| compound | space group | case | functional | remark | result | expt. |
|---|---|---|---|---|---|---|
| In<sub>4</sub>Te<sub>3</sub> | Pnnm | - | PBEsol | - | density 6.42 g/cm³; energy above competing phases 2 meV/atom | - |
| Sc<sub>3</sub>Pt<sub>2</sub> | P-3m1 | - | r2SCAN+rVV10 | - | volume 20.1 Å³ per atom | - |
| defect chalcopyrite HgIn<sub>2</sub>Te<sub>4</sub> | - | - | r2SCAN, of the electrons alone, at long wavelengths | - | birefringence 0.030; refractive index 3.117 | - |
| Sr<sub>2</sub>Mn<sub>2</sub>Sb<sub>2</sub>O | P6<sub>3</sub>/mmc | - | HSE06, on the structure from r2SCAN+rVV10 | - | electronic permittivity 8.53 | - |
| NaCd<sub>3</sub>O<sub>4</sub> | Pm-3m | - | r2SCAN | - | volume 12.5 Å³ per atom | - |
| Ba<sub>4</sub>Sb<sub>2</sub>O | I4mm | - | r2SCAN+rVV10 | - | density 5.33 g/cm³; energy above competing phases -66 meV/atom; cohesive energy 4.29 eV/atom | - |
| MnOs | Pmma | - | r2SCAN+DMFT at 600 K with a fixed double counting, paramagnetic, from the conductivity under 0.5 eV | - | plasma energy of the conductivity under 0.5 eV by DMFT 5.94 eV | - |
| RuSn<sub>2</sub> | I4/mcm | - | r2SCAN, from the optical spectrum | - | plasma energy of the free electrons 5.53 eV | - |
| CaBi<sub>2</sub>Se<sub>4</sub> | R-3m | temperature: 900, bands: hse06, carriers: electrons, doping: 19 | r2SCAN's bands fitted to HSE06's (without spin-orbit coupling) | - | band gap of the bands used, in HSE06 1.31 eV | - |
| SrCa<sub>3</sub>O<sub>4</sub> | C2/m | - | r2SCAN | - | density 3.86 g/cm³; energy above competing phases 24 meV/atom; cohesive energy 5.56 eV/atom | - |
| Zr<sub>5</sub>Al | Cmmm | - | r2SCAN | - | shear modulus 37 GPa; Young's modulus 99 GPa | - |
| zincblende BP | - | temperature: 300 | Boltzmann equation in the hybrid HSE06 | - | mean lattice thermal conductivity at 300 K by the Boltzmann equation in HSE06 554.73 W/(m K); lattice thermal conductivity in its worst direction at 300 K by the Boltzmann equation in HSE06 554.73 W/(m K); ratio of the best direction's lattice thermal conductivity to the worst's at 300 K by the Boltzmann equation in HSE06 1.00; mean width of the phonons, as a share of their frequency, at 300 K by the Boltzmann equation in HSE06 0.14 %; share of the lattice thermal conductivity that is tunnelling between modes at 300 K by the Boltzmann equation in HSE06 0.11 % | thermal conductivity 4.6 W/(cm K) (zincblende) |
| RbNbB<sub>2</sub>O<sub>6</sub> | Pmn2<sub>1</sub> | - | r2SCAN+rVV10 | - | volume 13.8 Å³ per atom | RbNbB2O6 (Pc): volume 13.71 Å³/atom (diffraction) |
| Cu<sub>2</sub>HgSiSe<sub>3</sub>S | Cm | - | r2SCAN+rVV10 | - | lattice thermal conductivity in its best direction at 300 K by the Boltzmann equation in r2SCAN 1.40 W/(m K) | - |
| gamma-In<sub>2</sub>Se<sub>3</sub> | - | - | HSE06 | - | calculated least direct gap 1.98 eV | band gap 1.81 eV (γ) |
| YTi<sub>2</sub>Fe<sub>9</sub> | P4/mbm | - | r2SCAN | - | density 6.78 g/cm³; energy above competing phases -7 meV/atom; cohesive energy 4.75 eV/atom; states at Fermi level 0.55 per eV per atom | - |
| Zr<sub>2</sub>Pd<sub>2</sub>In | P4/mbm | - | r2SCAN | - | shear modulus 53 GPa; Young's modulus 140 GPa | - |
| cubic ZnS | - | - | r2SCAN+rVV10 | - | net magnetic moment 0.00 μB per atom | - |
| Cu6MnNbSe8 | F-43m | - | Boltzmann equation in r2SCAN | without scattering by spins | ratio of the best direction's lattice thermal conductivity to the worst's at 300 K by the Boltzmann equation in r2SCAN 1.00; lattice thermal conductivity in its worst direction at 300 K by the Boltzmann equation in r2SCAN 4.98 W/(m K); mean lattice thermal conductivity in r2SCAN at 300 K 4.98 W/(m K) | - |
| weberite-type La<sub>3</sub>TaO<sub>7</sub> | - | - | r2SCAN | - | density 7.14 g/cm³; energy above competing phases -52 meV/atom; cohesive energy 7.25 eV/atom | - |
| keatite (SiO<sub>2</sub>) | P4<sub>3</sub>2<sub>1</sub>2 | - | r2SCAN | - | volume 13.6 Å³ per atom | volume 13.34 Å³/atom (diffraction) |
| Cu<sub>2</sub>InAlTe<sub>4</sub> | I-4 | - | Boltzmann equation in r2SCAN+rVV10 | - | share of the lattice thermal conductivity that is tunnelling between modes at 300 K by the Boltzmann equation in r2SCAN 1.00 %; ratio of the best direction's lattice thermal conductivity to the worst's at 300 K by the Boltzmann equation in r2SCAN 1.08; lattice thermal conductivity in its worst direction at 300 K by the Boltzmann equation in r2SCAN 7.85 W/(m K); mean width of the phonons, as a share of their frequency, at 300 K by the Boltzmann equation in r2SCAN 1.20 %; mean lattice thermal conductivity in r2SCAN with dispersion forces at 300 K 8.28 W/(m K) | - |
| SbTe<sub>2</sub> | P-3m1 | - | r2SCAN+rVV10 | - | volume 31.6 Å³ per atom | - |
| MgZr4N5 | R-3m | - | r2SCAN | - | shear modulus 148 GPa; Young's modulus 364 GPa | - |